| crystal | symmetry | system | lab value | functional | remark | result |
|---|---|---|---|---|---|---|
| Li2CaMgBrCl5 | P1 | - | - | PET-MAD-S 1.6+D3(BJ) (machine-learned potential) | - | Voigt–Reuss–Hill shear modulus 17.19 GPa; Hill-averaged Young's modulus 44.02 GPa; highest Gamma-point phonon wavenumber of the calculated cell 324.8 1/cm; excess enthalpy over a mechanical mixture of R3 Li2CaMgCl6 and R3 Li2CaMgBr6 0.328 meV per atom; Poisson's ratio ν_H in the Hill approximation 0.281; longitudinal acoustic velocity (polycrystalline average) 4.701 km/s |
| VCu3 | P4/mmm | - | - | LDA | - | DOS within ~0.4 eV of E_F 0.662 states/eV per atom |
| ordered Zr0.5Ti0.5Ta2Mo3 | C2/m | 7.5 GPa | - | r2SCAN | - | theoretical E_gap 0.00 eV |
| ordered CdS0.25Se0.75 | Pmn2_1 | 4.5 GPa | - | HSE06 | - | lowest optical phonon frequency at Γ (imaginary shown as negative) 28.06 1/cm |
| Hf2CN | P4/nmm | - | - | HSE06 | - | atomic volume 12.0 A^3/atom |
| PtSiS | Pca21 | - | - | r²SCAN-L | - | formation energy per atom -0.76 eV atom⁻¹ |
| CuSc2ZrO | P4/mmm | - | - | MS2 | - | DOS within ~0.2 eV of E_F 0.525 states/eV per atom |
| Cs2ZnSn | Cmcm | - | - | HSE06 | - | formation energy per atom -0.19 eV atom⁻¹ |
| pyrite-type OsSe2 | - | - | - | PBEsol | - | DOS within ~0.4 eV of E_F 0.471 states/eV per atom; Voigt–Reuss–Hill shear modulus 115.2 GPa; Hill-averaged Young's modulus 285.4 GPa; elastic stiffness coefficient c11 385.6 GPa; elastic stiffness coefficient c12 79.92 GPa; elastic stiffness coefficient c44 95.29 GPa |
| MgCd4S5 | Imm2 | - | - | PBEsol | - | formation energy per atom -0.80 eV atom⁻¹ |
| Ti4AgAl3 | Pmmm | - | - | rev-vdW-DF2 | - | formation energy per atom -0.30 eV atom⁻¹ |
| Ti2Ir2BiSb | P-4m2 | lattice fixed to that of Hf2Ir2BiSb | - | HSE06 | - | theoretical smallest direct gap 1.465 eV |
| Cs2CdGeCl6 | Fm-3m | - | - | r2SCAN | - | formation energy per atom -1.63 eV atom⁻¹ |
| Ni2S | Cmcm | on the lattice of Ni2Se | - | rVV10 | without LO-TO splitting | ω_max(Γ) 334 1/cm |
| Ca2ScBiO6 | R-3 | - | - | PBEsol | - | density 5.440 g/cm3; avg. NN distance r_NN 2.133 angstrom; a-axis lattice constant 5.679 angstrom; lattice constant c 14.10 angstrom; average Ca-site bond length (12 nearest neighbors) 2.870 angstrom |
| PbCd2SeTe2 | Cm | - | - | r2SCAN | - | directionally averaged hole effective mass (harmonic mean) 0.669 mₑ |
| ordered Ga0.25Al0.75N | C2/m | (001) plane strained biaxially by -1.5% | Ga0.25Al0.75N (alloy, wurtzite, P63mc): band gap = 5.25 eV (film, 300 K, deep-UV photoluminescence) | HSE06 | - | theoretical smallest direct gap 5.350 eV |
| Pb4MgS5 | R-3m | at 0.5 GPa | - | PBEsol | - | lowest optical phonon frequency at Γ (imaginary shown as negative) 35.68 1/cm |
| Rb2AuI | Fm-3m | - | - | r2SCAN | - | lowest optical phonon frequency at Γ (imaginary shown as negative) 42.38 1/cm |
| Pt3Pd | I4/mmm | +3% biaxial strain in the (001) plane | - | AM05 | doubtful | strain energy 14.63 meV per atom |
| LaCu2In3 | P6/mmm | - | - | SG4 | - | lowest optical phonon frequency at Γ (imaginary shown as negative) 31.44 1/cm |
| chalcopyrite MgSiP2 | - | - | volume = 20.65 Å³/atom (diffraction) | MS1 | - | atomic volume 20.9 A^3/atom |
| ordered In0.25Ga0.5Al0.25P0.5As0.5 | Cm | - | - | r2SCAN | - | formation energy per atom -0.49 eV atom⁻¹ |
| LaIr | Cmcm | - | - | HISS+SOC | - | theoretical E_gap 0.00 eV |